monoclinic Ge<sub>3</sub>HfO<sub>8</sub> (space group C2/m)
functional: HSE06@PBE
theoretical electronic band gap: 3.8 eV

cubic O<sub>7</sub>TeZn<sub>4</sub> (space group F-43m)
functional: AM05
V/N: 13 A^3/atom

calcite-type CCdO<sub>3</sub>
functional: revPBE
V/N: 12 A^3/atom
experiment: volume = 11.39 Å³/atom (diffraction)

WGeSi (space group Cmcm), -1% biaxial strain in the (010) plane
functional: LAK
remark: doubtful
density of states within about 0.2 eV of the Fermi energy: 0.090 states/eV per atom

TaWSSe3 (space group P3m1), -3% uniaxial strain along [11-20], other dimensions held
functional: PBE+D3(BJ)
nearest-neighbor distance averaged over all atoms: 2.504 Å
smallest first-neighbour distance of tungsten: 2.525 Å
distance from tungsten to the furthest atom in its first coordination sphere: 2.544 Å

orthorhombic Al<sub>3</sub>As<sub>2</sub>P (space group Imm2), uniaxial strain ε = -1% along [010]
functional: PBEsol
remark: doubtful
electron effective mass: 0.31 m_e

tetragonal Cu<sub>2</sub>Sc (space group I4/mmm), -1.6% (001) biaxial strain
functional: PBE
remark: without LO-TO splitting
ω<sub>max</sub>(Γ): 249 cm-1

tetragonal NbO<sub>4</sub>V (space group P-4m2)
functional: r²SCAN
density of states within about 0.2 eV of the Fermi energy: 0.070 states/eV per atom
spin polarization P close to the Fermi level: 71.92 %
maximum atom-resolved spin moment: 1.812 Bohr magnetons